intermetallic Li2CuSn (F-43m, No. 216) / LDA / density of states within about 0.2 eV of the Fermi energy: 0.244 states/eV per atom / mean magnitude of the group velocity on the Fermi surface: 10.38 10⁵ m/s / VRH shear modulus G: 41.68 GPa / Young's modulus E in the Hill approximation: 104.0 GPa / stiffness matrix element C11: 96.45 GPa / stiffness matrix element C12: 55.06 GPa
wurtzite ZnSe (P63mc), at 2 GPa / PBE / average electron effective mass: 0.10 m0; vs experiment: ZnSe (F-43m) at ambient pressure: electron mass 0.16 m_e (zone-centre band edge, estimated for 0 K)
3C-SiC (F-43m), +3% uniaxial strain along [111] / GW (G₀W₀@PBE) / theoretical E_gap: 2.10 eV; vs experiment: unstrained SiC (3C, zincblende, F-43m): band gap 2.4 eV (298 K)
intermetallic TiRuAgAl (I-4m2, No. 119) / PET-OMat-S (machine-learned potential) / heat of formation: -0.28 eV atom⁻¹
CsAu3Te2 (P-3m1) / WC / average electron effective mass: 0.30 m0
gallium aluminum nitride GaAl3N4 (I-42m, No. 121), ε_biax = -1.5% in the (100) plane / PBEsol / c: 8.679 Å / calculated density: 4.070 g/cc / average nearest-neighbor distance ⟨d_NN⟩: 1.891 Å / shortest N–neighbor distance in the first coordination shell: 1.882 Å / largest N–ligand distance in the first coordination shell: 1.944 Å / perpendicular strain ε_⊥ along the (100) normal: 1.590 %
LiBC (P63/mmc), at 3 GPa / PET-MAD-S 1.6 (machine-learned potential) / atomic volume: 7.3 Å3/atom
SiGe (P-3m1, No. 164), +3.6% [0001] uniaxial strain / GFN1-xTB (tight binding) / theoretical E_gap: 0.00 eV; vs experiment: Si0.5Ge0.5 (alloy, amorphous): optical gap 1.45 eV (film, hydrogenated a-Si,Ge:H, about 50 at.% Ge, glow discharge, Tauc plot)
rock-salt ZrC (Fm-3m, No. 225) / PBE / density of states within about 0.2 eV of the Fermi energy: 0.154 states/eV per atom / mean magnitude of the group velocity on the Fermi surface: 5.610 10⁵ m/s / VRH shear modulus G: 163.7 GPa / Young's modulus E in the Hill approximation: 394.6 GPa / stiffness matrix element C11: 462.5 GPa / stiffness matrix element C12: 103.3 GPa; vs experiment: shear modulus 172 GPa (single crystal, 298 K, carbon-deficient, C/Zr 0.89-0.94), Young's modulus 390 GPa (293 K), C11 472 GPa (cubic, single crystal, 298 K), C12 98.7 GPa (rock salt, single crystal)
LaRhGe3 (I4mm) / PBE / atomic volume: 20.2 Å3/atom
inverse perovskite InSc3N / PET-OMat-S (machine-learned potential) / atomic volume: 17.9 Å3/atom; vs experiment: volume 17.60 Å³/atom (diffraction)
gallium indium phosphide Ga2InP3 (P3m1, No. 156) / PBEsol / directionally averaged hole effective mass (harmonic mean): 0.195 m0 / VRH shear modulus G: 43.62 GPa / Young's modulus E in the Hill approximation: 110.0 GPa / stiffness matrix element C11: 140.4 GPa / stiffness matrix element C12: 46.28 GPa